[DFT (PBE)] VAlO3 [R-3], -4.5% biaxial strain in the (0001) plane, other dimensions held: magnetization M = 0.20 μ_B/atom
[DFT (PBEsol)] C1b NiMnSb: average volume per atom = 16.4 Å3/atom [lab value: volume 17.35 Å³/atom (diffraction)]
[MACE-MPA-0 (machine-learned potential)] TiO₂-II [Pbcn, No. 60], [001] axis strained by +1.6%, remaining dimensions unchanged: minimum optical phonon frequency ω_min at the Γ point (imaginary modes negative) = 89.24 1/cm
[DFT (PBE)] In5AlP6 [P-4m2]: directional harmonic mean hole mass ⟨1/m_h*⟩⁻¹ = 0.153 m_0
[EAM (force field)] AgAl [Pmmn], -1.2% biaxial strain in the (010) plane (remark: doubtful: it relaxed to a cell whose proportions differ from the given one's by over 8%): strain energy per atom = 1.569 meV atom⁻¹, half-trace of the in-plane stress tensor (compression negative) = -1.283 GPa
[r2SCAN meta-GGA] WMoO₆ [P4cc, No. 103], biaxial ε_∥ = -0.75%, (001) plane (remark: doubtful): directional harmonic mean hole mass ⟨1/m_h*⟩⁻¹ = 1.371 m_0
[DFT-LDA] Li4TiH4 [I4/m]: density of states within about 0.2 eV of the Fermi energy = 0.420 states/eV per atom, spin polarisation in the vicinity of the Fermi level = 20.74 %, maximum atom-resolved spin moment = 1.260 μ_B
[PW91] InBi [Fm-3m, No. 225]: density of states within about 0.2 eV of the Fermi energy = 0.683 states/eV per atom, Fermi velocity averaged over the Fermi surface = 10.60 10⁵ m/s